First-principles data

crystal  space group  case  theory  remark  calculated electronic band gap [eV]  lab value
rhombohedral ordered Cs0.5Rb0.5H  R3m  -  DFT-HSE06  -  3.60  -
cubic InBa2PO6  Fm-3m  (001) biaxial strain, ε = +0.75%  DD-r2SCANH  -  3.13  -
tetragonal ordered Mg0.5Zn0.5Te  P-4m2  (100) biaxial strain, ε = +0.5%  DFT-PBEsol  -  1.48  -
trigonal Ag2TlNaTe2  P-3m1  -  DFT-HSE06  -  1.06  -
orthorhombic NbKO3  -  -  WC  -  2.06  -
BaInAs  P3m1  -  DFT-r2SCAN  -  0.76  -
beta-Si3N4  P6_3/m  -  DFT-HSE06  -  5.79  Si3N4 (amorphous): band gap 5.0 eV (stoichiometric)
LiBiS2  R-3m  -  DFT-r2SCAN  -  1.67  -
orthorhombic AuPtAg10  Fmmm  (100) biaxial strain, ε = -1.5%  DFT-HSE06  -  0.00  -
trigonal AlAgS2  P3m1  (11-20) biaxial strain, ε = -0.75%  DFT-HSE06  -  2.86  unstrained AlAgS2 (I-42d): band gap 3.13 eV (single crystal, room-temperature gap)
monoclinic BiO2  C2/c  -1.6% axial strain in the [100] direction  DFT-HSE06  doubtful: this method may have relaxed the cell to another structure than the given one  2.58  unstrained BiO2 (monoclinic, C2/c): optical gap 2.0 eV (powder, UV-Vis diffuse reflectance)
monoclinic La4AsPI4  C2/m  in the La4AsPBr4 lattice  HSE06+D3(BJ)  -  0.00  -
monoclinic CdRuCaH6  Cm  -  DFT-r2SCAN  -  3.08  -
CsHgInI6  P312  -  r2SCAN+D4  -  2.11  -
monoclinic Ga2InBSb4  Pm  +3% biaxial (001) strain at constant perpendicular cell length  DFT-HSE06  -  0.00  -
tetragonal NbFr2SeCl5  I4mm  +3% axial strain in the [001] direction  r2SCANh  -  2.62  -
monoclinic CdZn2HgSSe3  Cm  -  DFT-HSE06  -  1.31  -
monoclinic SnSi4O9  C2  -  AK13  -  4.55  -
MgCdSeTe  R3m  at 1 GPa  r2SCANh  -  2.05  -
monoclinic Zn4SrBa3O8  Pm  -  DFT-PBEsol  -  2.21  -
monoclinic V2CaO6  C2/m  -  SCAN0  -  5.46  -
trigonal Zn3CdMg2Te6  P3m1  -  DFT-HSE06  -  2.09  -
rhombohedral CoAuO2  R-3m  -  mBJ  -  1.06  -
rhombohedral Cd5Mg2STe6  R3m  (0001) biaxial strain, ε = -1.2%  DFT-HSE06  -  1.26  -